Ba1 Pb1 Sr2 Te4 (Cmmm, no. 65); r2SCAN; formation energy from the elements -1.66 eV/atom
15R-zinc sulfide; r2SCAN; formation energy from the elements -0.98 eV/atom [measured: ZnS (phase not stated): formation enthalpy -202.9 kJ/mol (298 K)]
Cu1 Rh1 Te2 (P-3m1, no. 164); r2SCAN; formation energy from the elements -0.22 eV/atom
Ba4 O3 (R-3m, no. 166); rev-vdW-DF2; formation energy from the elements -2.30 eV/atom
Ag3 Au2 K1 (P6/mmm, no. 191); r2SCAN; formation energy from the elements -0.15 eV/atom
Bi1 S2 Ta1 (P6₃/mmc, no. 194); r2SCAN+rVV10; formation energy from the elements -0.93 eV/atom
ScSbSe (P4/nmm); r2SCAN; formation energy from the elements -1.24 eV/atom
Bi2 O12 Pb1 Si3 Te1 (P2₁3, no. 198); r2SCAN; formation energy from the elements -2.10 eV/atom
orthorhombic-I ZrO2 (Pbca); r2SCAN; formation energy from the elements -3.73 eV/atom [measured: ZrO2 (P21/c): formation enthalpy -1101 kJ/mol (at 298.15 K)]
H1 S1 Y1 (P-6m2, no. 187); r2SCAN; formation energy from the elements -1.78 eV/atom
Al1 C2 Lu1 Zn1 (P3m1, no. 156); HSE06; formation energy from the elements -0.20 eV/atom
Cu4Ge (I4/m); r2SCAN; formation energy from the elements 0.02 eV/atom